DFT results

## VLi3Cs2O4 (No. 72)
PBE+U results
calculated gap between occupied and unoccupied bands at the sampled k-points (may overestimate the band gap, reported as 0 below 0.1 eV): 1.83 eV

## Zn2ScAl3O8 (R-3m)
SevenNet-0 (machine-learned potential) results
remark: without LO-TO splitting
ω_max(Γ): 691 cm^-1

## tetragonal InLiO2, +2% uniaxial strain along [001], other dimensions held
HSE06@PBE results
calculated direct band gap: 3.958 eV

## AgAu (No. 187)
PET-OMAD-S (machine-learned potential) results
volume: 16.8 Å³/atom

## PdPt3SiGe3 (Pm)
SevenNet-0 (machine-learned potential) results
formation enthalpy: -0.53 eV/atom

## RuCo8Ni (P3m1)
GGA-PBEsol results
formation enthalpy: 0.06 eV/atom

## Ge5SiN8 (No. 6), +1% uniaxial strain along [010], other dimensions held
DFT-LDA results
directionally averaged hole effective mass (harmonic mean): 1.549 m_e

## Zn2SeTe (No. 156)
GGA-PBEsol results
directionally averaged hole effective mass (harmonic mean): 0.210 m_e
VRH shear modulus G: 25.46 GPa
isotropic Young's modulus in the Voigt–Reuss–Hill (VRH) scheme: 66.46 GPa
C11: 92.66 GPa
C12: 42.15 GPa

## WMoO4 (Cmmm), +1.5% uniaxial strain along [010]
GGA-PBE results
lattice parameter a: 7.014 angstrom
unit-cell parameter b: 7.149 angstrom
c: 2.707 angstrom
calculated density: 8.412 g cm⁻³
⟨dNN⟩: 1.994 angstrom
minimum first-shell coordination distance d_min of W: 1.958 angstrom

## ZnMnCd2Te4 (No. 8), +3% uniaxial strain along [100]
rSCAN results
calculated energy band gap: 1.12 eV

## ScInAlN3 (Imm2)
AM05 results
average electron effective mass: 0.50 m_e

## NaSbTe2 (No. 166)
PBE+D3(BJ) results
volume: 30.9 Å³/atom

## AlSrLiF6 (No. 149)
GW (G0W0@PBEsol) results
calculated energy band gap: 11.55 eV
observed: AlSrLiF6 (P-31c): optical gap = 10.4 eV (optical absorption edge)

## Zn3SSeTe (No. 156)
Stillinger-Weber (force field) results
C44: 29.72 GPa
Poisson's ratio (Hill): 0.323
longitudinal acoustic velocity (polycrystalline average): 5.272 km/s
vt (polycrystal): 2.694 km/s
elastic Debye temperature θD: 311.9 K

## AlNb4C3 MAX phase
r²SCAN results
volume: 13.0 Å³/atom

## HfTi3CN3 (No. 160)
GFN1-xTB (tight binding) results
volume: 9.6 Å³/atom

## perovskite AlTi3N, +2% uniaxial strain along [110]
GGA-PBEsol results
volume: 13.7 Å³/atom

## LaRu4P12 (Im-3)
GGA-PBEsol results
remark: doubtful
near-Fermi-level density of states (DOS, window half-width ≈ 0.4 eV): 0.174 states/eV per atom

## SmRuSi (P4/nmm)
LDA (VWN) results
calculated energy band gap: 0.00 eV

## CuAlTi2O6 (R3)
GGA-PBEsol results
bulk modulus: 209 GPa

## wurtzite GaAs (P63mc)
HSE06@PBE results
calculated energy band gap: 1.23 eV
observed: GaAs (phase not stated): band gap = 1.4 eV (n+ layer, rounded value)

## MoPbSr2O6 (No. 225)
GGA-PBE results
remark: doubtful: it includes the strain energy of another functional's geometry
formation enthalpy: -2.04 eV/atom

## Mo4Ti8CN3 (No. 164), on the lattice of Zr8Mo4CN3
GGA-PBEsol results
near-Fermi-level density of states (DOS, window half-width ≈ 0.4 eV): 1.148 states/eV per atom

## AlInO3 (No. 160), -0.75% biaxial strain in the (10-10) plane
GGA-PBEsol results
calculated energy band gap: 2.07 eV

## VIrSr2O6 (No. 87), +3% biaxial strain in the (110) plane, other dimensions held
RPBE results
calculated direct band gap: 0.220 eV

## BeBrCl (No. 55), -2% uniaxial strain along [001]
PBE+D3(BJ) results
remark: without LO-TO splitting
ω_max(Γ): 661 cm^-1

## AlGaIn2N4 (No. 111)
MACE-MPA-0 (machine-learned potential) results
VRH shear modulus G: 63.23 GPa
isotropic Young's modulus in the Voigt–Reuss–Hill (VRH) scheme: 163.5 GPa
C11: 181.2 GPa
C12: 108.1 GPa
C13: 106.3 GPa
C33: 181.7 GPa

## Zn5MgO6 (No. 156), +2% biaxial strain in the (0001) plane, other dimensions held
GGA-PBEsol results
⟨dNN⟩: 2.001 angstrom
minimum first-shell coordination distance d_min of Mg: 1.992 angstrom
distance from magnesium to the furthest atom in its first coordination sphere: 2.010 angstrom

## Nb2CN (P3m1), +1.2% uniaxial strain along [1-100]
optB88-vdW results
near-Fermi-level density of states (DOS, window half-width ≈ 0.2 eV): 0.695 states/eV per atom
average Fermi velocity: 3.700 10⁵ m/s

## B2 MgY (Pm-3m)
GGA-PBEsol results
volume: 26.5 Å³/atom
observed: volume = 27.20 Å³/atom (diffraction)

## TiSiC2 (No. 156), +2% biaxial strain in the (0001) plane
GGA-PBEsol results
volume: 11.9 Å³/atom

## CdPbS2 (No. 140)
GGA-PBE results
formation enthalpy: -0.44 eV/atom